compound	symmetry	system	theory	remark	result	measured
TiWGe2Si2	F222	(1 1 0) slab, film thickness 8.2 Å	AM05	-	computed bandgap energy 0.00 eV	-
orthorhombic GeS	Pnma	sheet, 3 layers	rev-vdW-DF2	-	VBM depth below vacuum 5.10 eV	GeS (orthorhombic (GeS-type, Pnma)): ionisation energy = 5.7 eV (photoemission)
PtS2	P-3m1	sheet, 4 layers	GGA-PBE	-	computed bandgap energy 0.40 eV	PtS2 (1T layered, P-3m1): band gap = 1.03 eV (few layers, film, 3.8 nm, 77 K, STS)
CdSn2Cl6	P-31m	-	LDA (VWN)	-	computed bandgap energy 1.40 eV	-
Ru3RhAl4	Im-3m	-	r²SCAN	-	enthalpy of formation -0.85 eV/atom	-
ordered PtS0.75SeTe0.25	Pm	ultrathin sheet, layer count 1	DFT-LDA	doubtful	CBM depth below vacuum 4.79 eV	-
ordered Hf0.5Ti0.5Si	Pmn21	(1 0 0) slab, film thickness 7.4 Å	GGA-PBE	-	work function 3.78 eV	-
zinc blende Si0.5Ge0.5	-	(1 1 0) slab, 9.9 Å slab, dangling bonds saturated with H	GGA-PBE	-	VBM depth below vacuum 4.55 eV	-
GeBiSbSe4	R3m	-	DFT-LDA	doubtful: the gap is so narrow that the bands may be inverted	electron effective mass m* 0.14 m_e	-
LiCaGaAs2	P3m1	(11-20) surface, 6.2 Å film	GGA-PBEsol	-	CBM depth below vacuum 3.68 eV	-
PdNiGeSi	Pmn21	-	GGA-PBE	doubtful: it includes the strain energy of another functional's geometry	enthalpy of formation -0.40 eV/atom	-
LiFe6Ge4	R-3m	(0001) slab, film thickness 12.8 Å	DFT-LDA	-	magnetization M 0.89 μB per atom	-